DFT results

Within DFT (PBEsol), V3AsN in Cmcm, no. 63 is found to have a density of 6.94 g/cm³, an energy above competing phases of 25 meV/atom and a states at Fermi level of 0.92 per eV per atom. Within the Bethe-Salpeter equation (on r2SCAN's bands), Cs2SiB4O9 in C2 (gap: G0W0) is found to have a binding energy of the lowest singlet exciton by the Bethe-Salpeter equation of 1.154 eV, a height of the first bright exciton above the lowest singlet of 846 meV, a separation of the lowest singlet from the first that isn't dark of 0.000 meV, a total oscillator strength of the first bright exciton of 0.14 per nm³ and a best-polarised oscillator strength of the first bright exciton of 0.4 per nm³. Within r2SCAN+rVV10, åkermanite (dicalcium magnesium disilicate) is found to have a mean electron effective mass of 0.51 electron masses. orthorhombic perovskite strontium zirconium trioxide in Pnma, no. 62 was studied in G₀W₀@r2SCAN (with r2SCAN's spin-orbit coupling added), where its calculated least direct gap by G0W0 with spin-orbit coupling equals 5.93 eV and its calculated excess of the least direct gap over the band gap by G0W0 with spin-orbit coupling equals 0.03 eV. Within DFT (r2SCAN), LuYO3 in Pnma, no. 62 is found to have a bulk modulus of 160 GPa. Ag2Ga2TeSe3 in C2 was studied in DFT (r2SCAN), where its density equals 5.69 g/cm³, its energy above competing phases equals 9 meV/atom and its cohesive energy equals 3.14 eV/atom. Within r2SCAN+rVV10, a neutral vacancy on the tellurium sublattice (VTe) in La2SbTe3 in P-4m2, no. 115 is found to have a change of the net moment by a vacancy of 0.00 μB. Within r2SCAN+rVV10, Li2AgSn2 in I4_1/amd, no. 141 is found to have a bulk modulus of 51 GPa. Arsenic at the selenium position (AsSe) in orthorhombic dibismuth triselenide was studied in the study of a defect (r2SCAN+rVV10, against HSE06's band edges), where its defect's formation energy in mid-gap, under the growth that favours it equals 0.67 eV. Within DFT (r2SCAN), a ZnBeTe2(112) slab in P-4m2, no. 115 is found to have an ionization potential of 5.45 eV. a MgHg4Te5(100) slab in I-4m2, no. 119 was studied in DFT (r2SCAN), where its surface energy equals 0.20 J/m². When AgAlO2 (P63/mmc) is measured, the volume is 11.09 Å³/atom (diffraction). Within hybrid DFT (HSE06), 2H delafossite silver aluminium oxide is found to have a volume of 11.0 Å³ per atom. As measured, S8O (Pca21) has a density of 2.13 g/cm³. Within DFT (r2SCAN), S8O (cyclooctasulfur oxide) in Pca2_1, no. 29 is found to have a density of 1.96 g/cm³, an energy above competing phases of 51 meV/atom and a cohesive energy of 3.06 eV/atom. When BaGe2 (I41/amd) is measured, the volume is 27.76 Å³/atom (diffraction). BaSi2-type barium digermanide was studied in DFT (r2SCAN), where its volume equals 30.6 Å³ per atom. Within DFT (r2SCAN), a Fe3Pd8(111) slab in Cmmm, no. 65 is found to have a work function of 4.44 eV. Mn5Ga3 in P4/mmm, no. 123 was studied in DFT (r2SCAN), where its bulk modulus equals 72 GPa. Experimentally, Mg2Sn (Fm-3m) has a shear modulus of 34.2 GPa (Voigt average from measured stiffnesses). Within DFT (r2SCAN), antifluorite Mg2Sn in Fm-3m is found to have a shear modulus of 37 GPa and a Young's modulus of 87 GPa. Within an estimate of Ce³⁺'s light (r2SCAN+U ΔSCF and a learned potential's force constants), TlLaP2S6 in P2_1/c, no. 14 is found to have an estimated Stokes shift of Ce³⁺ of 0.20 eV and an estimated width of each of Ce³⁺'s two emission bands at 300 K of 176 meV. A neutral vacancy on the oxygen sublattice (VO) in Ca3Mn2Ir2O12 in P1, no. 1 (O-rich limit) was studied in DFT (r2SCAN), where its formation energy equals 2.48 eV. Within the study of a defect (r2SCAN+rVV10, against HSE06's band edges), the iron interstitial (Fe_i) in Ge2As2Se5 in P-3m1, no. 164 is found to have a defect's formation energy in mid-gap, under the growth that favours it of 1.19 eV and an interstitial's formation energy in mid-gap, from its element of 0.58 eV. a Fe3ZnSb8(212) slab in P2/m, no. 10 was studied in DFT (r2SCAN), where its work function equals 4.62 eV. Within r2SCAN+rVV10, a HfTi2O(100) slab in Cmmm, no. 65 is found to have a surface energy of 2.26 J/m². CaCuGe2 in Cmcm, no. 63 was studied in DFT (r2SCAN), where its volume equals 19.1 Å³ per atom. Within r2SCAN+rVV10, LiN2 in P6_3/mmc, no. 194 is found to have a net magnetic moment of 0.00 μB per atom.